Calculated properties

[r2SCAN] SrCO3 [R3m, rhombohedral] (remark: without LO-TO splitting): highest phonon wavenumber at q = 0 (without LO–TO splitting) = 1437 1/cm; vs experiment: SrCO3 (Pnma): highest zone-centre phonon 1546 cm⁻¹ (298 K, Raman spectroscopy)
[r2SCAN] LuCuSe2 [P2/m, monoclinic] (remark: without LO-TO splitting): highest phonon wavenumber at q = 0 (without LO–TO splitting) = 213 1/cm
[r2SCAN] HfTiO4 [P2/c] (remark: without LO-TO splitting): highest phonon wavenumber at q = 0 (without LO–TO splitting) = 802 1/cm
[r2SCAN] MoO2F2 [R3, rhombohedral] (remark: without LO-TO splitting): highest phonon wavenumber at q = 0 (without LO–TO splitting) = 944 1/cm
[r²SCAN+rVV10] wurtzite-kesterite Cu2ZnGeS4 (remark: without LO-TO splitting): highest phonon wavenumber at q = 0 (without LO–TO splitting) = 384 1/cm
[r2SCAN] Na2UTe2O10 [C2/m, monoclinic] (remark: without LO-TO splitting): highest phonon wavenumber at q = 0 (without LO–TO splitting) = 838 1/cm
[r²SCAN+rVV10] KLiBe2F6 [P42/nnm, tetragonal] (remark: without LO-TO splitting): highest phonon wavenumber at q = 0 (without LO–TO splitting) = 988 1/cm
[r2SCAN] Y2Po3O9 [C2, monoclinic] (remark: without LO-TO splitting): highest phonon wavenumber at q = 0 (without LO–TO splitting) = 684 1/cm
[r²SCAN+rVV10] LiInSe2 [R-3m] (remark: without LO-TO splitting): highest phonon wavenumber at q = 0 (without LO–TO splitting) = 275 1/cm
[r²SCAN+rVV10] 2H β-GaSe (remark: without LO-TO splitting): highest phonon wavenumber at q = 0 (without LO–TO splitting) = 310 1/cm; vs experiment: highest zone-centre phonon 306.4 cm⁻¹ (hexagonal layered (beta), single crystal, Raman scattering)
[r²SCAN+rVV10] K4Ge(P2S6)2 [C2/c, monoclinic] (remark: without LO-TO splitting): highest phonon wavenumber at q = 0 (without LO–TO splitting) = 683 1/cm
[r²SCAN+rVV10] Be(BF4)F [I212121] (remark: without LO-TO splitting): highest phonon wavenumber at q = 0 (without LO–TO splitting) = 1341 1/cm
[r2SCAN] KNaMg2F6 [R3, rhombohedral] (remark: without LO-TO splitting): highest phonon wavenumber at q = 0 (without LO–TO splitting) = 520 1/cm
[r2SCAN] monoclinic LaTaO4 [P21/c, monoclinic] (remark: without LO-TO splitting): highest phonon wavenumber at q = 0 (without LO–TO splitting) = 866 1/cm; vs experiment: highest zone-centre phonon 832 cm⁻¹ (polycrystal, 97.5% dense, infrared reflectivity fit)
[r²SCAN+rVV10] AgSb2Se3Cl [C2/m, monoclinic] (remark: without LO-TO splitting): highest phonon wavenumber at q = 0 (without LO–TO splitting) = 221 1/cm
[HSE06] LiNb3O8 [P21/c, monoclinic] (remark: without LO-TO splitting): highest phonon wavenumber at q = 0 (without LO–TO splitting) = 929 1/cm
[r²SCAN+rVV10] CdSbS3 [P-1, triclinic] (remark: without LO-TO splitting): highest phonon wavenumber at q = 0 (without LO–TO splitting) = 479 1/cm
[r2SCAN] ordered Hf0.5Zr0.5O2 [P21, monoclinic] (remark: without LO-TO splitting): highest phonon wavenumber at q = 0 (without LO–TO splitting) = 733 1/cm
[r²SCAN+rVV10] BaGeP2Se6 [P21] (remark: without LO-TO splitting): highest phonon wavenumber at q = 0 (without LO–TO splitting) = 482 1/cm
[r2SCAN] Ba3Hf3O6(BO3)2 [P-62m] (remark: without LO-TO splitting): highest phonon wavenumber at q = 0 (without LO–TO splitting) = 1338 1/cm
[r2SCAN] hexagonal LiZnSb (remark: without LO-TO splitting): highest phonon wavenumber at q = 0 (without LO–TO splitting) = 262 1/cm
[r2SCAN] YTiO3F [C2/m, monoclinic] (remark: without LO-TO splitting): highest phonon wavenumber at q = 0 (without LO–TO splitting) = 777 1/cm
[r2SCAN] In2IBr [C2/m] (remark: without LO-TO splitting): highest phonon wavenumber at q = 0 (without LO–TO splitting) = 93 1/cm
[r2SCAN] AlBO3 [Imm2, orthorhombic] (remark: without LO-TO splitting): highest phonon wavenumber at q = 0 (without LO–TO splitting) = 1522 1/cm
[r²SCAN+rVV10] Cs2SrBr4 [I-42d] (remark: without LO-TO splitting): highest phonon wavenumber at q = 0 (without LO–TO splitting) = 133 1/cm
[r2SCAN] La3CuGeO7 [P63, hexagonal] (remark: without LO-TO splitting): highest phonon wavenumber at q = 0 (without LO–TO splitting) = 756 1/cm
[r2SCAN] Na4Ti3OsO12 [Pc, monoclinic] (remark: without LO-TO splitting): highest phonon wavenumber at q = 0 (without LO–TO splitting) = 887 1/cm
[r²SCAN+rVV10] K2CuP [Cmcm] (remark: without LO-TO splitting): highest phonon wavenumber at q = 0 (without LO–TO splitting) = 356 1/cm
[r2SCAN] LiBeN [P21/c, monoclinic] (remark: without LO-TO splitting): highest phonon wavenumber at q = 0 (without LO–TO splitting) = 1040 1/cm
[r2SCAN] BeAl2O4 [R32, rhombohedral] (remark: without LO-TO splitting): highest phonon wavenumber at q = 0 (without LO–TO splitting) = 1064 1/cm
[r2SCAN] BaCu2Te2 [Pnma, orthorhombic] (remark: without LO-TO splitting): highest phonon wavenumber at q = 0 (without LO–TO splitting) = 165 1/cm
[r2SCAN] PbHgSeCl2 [Cmcm, orthorhombic] (remark: without LO-TO splitting): highest phonon wavenumber at q = 0 (without LO–TO splitting) = 250 1/cm